First-principles data

r2SCAN+rVV10 run on tetragonal Nd2O2Te in I4/mmm, #139 finished: volume per atom = 21.1 Å³/atom; vs expt.: volume = 20.75 Å³/atom (diffraction)
r²SCAN run on tetragonal F8LaPa in P422, #89 finished: volume per atom = 14.5 Å³/atom
r2SCAN+rVV10 run on monoclinic BrCuSe2 in P21/c, #14 finished: volume per atom = 25.0 Å³/atom
r²SCAN run on monoclinic BPd6 in C2/c, #15 finished: volume per atom = 14.0 Å³/atom
r2SCAN+rVV10 run on tetragonal B4MgMo4 in P-4m2, #115 finished: volume per atom = 11.1 Å³/atom
r²SCAN run on La4Ni2CdSn in P21/m finished: volume per atom = 28.1 Å³/atom
r²SCAN run on tetragonal GeLaPtSi2 in I4mm, #107 finished: volume per atom = 19.1 Å³/atom
r2SCAN+rVV10 run on tetragonal Nb3Pb2Rh2 in I4/mmm, #139 finished: volume per atom = 19.9 Å³/atom
r²SCAN run on SrV2Al20 in Fd-3m finished: volume per atom = 16.6 Å³/atom
r²SCAN run on BaHF in P42/mmc finished: volume per atom = 20.2 Å³/atom
r2SCAN+rVV10 run on cubic GeO6Sr2Ti in Fm-3m, #225 finished: volume per atom = 11.3 Å³/atom
r2SCAN+rVV10 run on antimonselite (Sb2Se3) finished: volume per atom = 27.8 Å³/atom; vs expt.: volume = 26.92 Å³/atom (diffraction)
vdW-DF3-opt2 run on ThTe2I2 in C2/m finished: volume per atom = 39.0 Å³/atom; vs expt.: volume = 39.44 Å³/atom (diffraction)
r2SCAN+rVV10 run on monoclinic Cu2Pb3S8Si2 in C2, #5 finished: volume per atom = 23.0 Å³/atom
r²SCAN run on trigonal Rh9Te2 in P-3, #147, no spin finished: volume per atom = 18.9 Å³/atom
r²SCAN run on cubic Pt8Sr3Y5 in Pm-3m, #221 finished: volume per atom = 22.1 Å³/atom
r²SCAN run on orthorhombic NdPS in Pnma, #62 finished: volume per atom = 22.1 Å³/atom
r²SCAN run on nickeline (NiAs) in P63/mmc finished: volume per atom = 14.1 Å³/atom; vs expt.: volume = 14.07 Å³/atom (diffraction)
r²SCAN run on Mg5Cu3Sb5 in Imm2 finished: volume per atom = 21.8 Å³/atom
r²SCAN run on orthorhombic La2Ni2Zn in Immm, #71 finished: volume per atom = 20.3 Å³/atom
r2SCAN+rVV10 run on monoclinic Cl3In in C2/m, #12 finished: volume per atom = 26.3 Å³/atom
PBE run on cubic Be2Pt in Fd-3m, #227 finished: volume per atom = 10.3 Å³/atom
r²SCAN run on rhombohedral Ac2SnTe in R-3m, #166 finished: volume per atom = 39.9 Å³/atom
r²SCAN run on MgPtIn in P-62m finished: volume per atom = 19.1 Å³/atom
r2SCAN+D4 run on monoclinic ordered Hf0.5Zr0.5O4Te in P21, #4 finished: volume per atom = 12.8 Å³/atom
r²SCAN run on hexagonal Au3Hf in P63/mmc, #194 finished: volume per atom = 18.2 Å³/atom
r2SCAN+D4 run on monoclinic AlGaS3 in C2/m, #12 finished: volume per atom = 18.7 Å³/atom
vdW-DF-cx run on monoclinic F5I in Cm, #8 finished: volume per atom = 17.5 Å³/atom; vs expt.: F5I (C2/c): volume = 15.91 Å³/atom (diffraction)
rev-vdW-DF2 run on monoclinic Te3Ti in P21/m, #11 finished: volume per atom = 26.9 Å³/atom
r²SCAN run on LaBO3 in Pnma finished: volume per atom = 12.4 Å³/atom; vs expt.: volume = 12.39 Å³/atom (296 K, diffraction)
PBE run on B2 LaZn finished: volume per atom = 26.6 Å³/atom; vs expt.: volume = 26.37 Å³/atom (diffraction)
r²SCAN run on monoclinic CCa3N2S2 in C2/m, #12 finished: volume per atom = 18.8 Å³/atom